Simulation summary

boron nitride (P-6m2, hexagonal), WC-type starting geometry
functional: LDA
average DOS within approximately ±0.2 eV of the Fermi level: 0.218 states/eV per atom
average band velocity magnitude at EF: 8.629 10⁵ m/s

Cu3Au-type Pt3In, -1% (001) biaxial strain
functional: PBE
average DOS within approximately ±0.2 eV of the Fermi level: 0.726 states/eV per atom
average band velocity magnitude at EF: 4.015 10⁵ m/s

zinc-blende boron phosphide, under uniaxial strain of -0.5% in the [111] direction
functional: HSE06
calculated electronic band gap: 2.00 eV
experiment: unstrained BP (F-43m): band gap = 2.0 eV (300 K)

zinc-blende AlP (F-43m), +2% uniaxial strain along [111]
functional: PET-OMAD-S (machine-learned potential)
average volume per atom: 20.7 A^3/atom

CsYTe2 (R-3m)
functional: LDA
min. optical phonon freq. at Γ (imag. as negative): 57.84 cm^-1
mean clamped-ion dielectric constant: 7.234
long-wavelength index of refraction (isotropic average): 2.690

zinc-blende AlAs (F-43m)
functional: PBEsol
average volume per atom: 23.0 A^3/atom
experiment: volume = 22.67 Å³/atom (diffraction)

NiAgAl (I4mm, tetragonal)
functional: PBEsol
average DOS within approximately ±0.2 eV of the Fermi level: 0.388 states/eV per atom
average band velocity magnitude at EF: 7.275 10⁵ m/s
G_VRH: 47.70 GPa
Hill-averaged Young's modulus: 128.7 GPa
C11: 169.3 GPa
C12: 142.1 GPa

Ca4S3O (Pm-3m, cubic)
functional: PET-MAD-S 1.6 (machine-learned potential)
ΘD (elastic): 501.9 K

α-titanium (P6_3/mmc, hexagonal)
functional: LDA
average volume per atom: 16.1 A^3/atom
experiment: volume = 17.64 Å³/atom (diffraction)

monoclinic zirconia, P = 12 GPa
functional: LDA
remark: doubtful
me*: 0.95 m0

SrCaTe2 (P4/mmm, tetragonal)
functional: PBEsol
bulk modulus B: 38 GPa

rock-salt NaCl (Fm-3m), +0.75% biaxial strain in the (001) plane
functional: HSE06
calculated electronic band gap: 6.55 eV
experiment: unstrained NaCl (Fm-3m): band gap = 8.6 eV (298 K)